crystal, space group, functional, average volume per atom [A^3/atom], experimental value
YNbO4 (yttrium orthoniobate), "P2/c, monoclinic", PET-MAD-S 1.6 (machine-learned potential), 12.2, YNbO4 (C2/c): volume 12.36 Å³/atom (diffraction)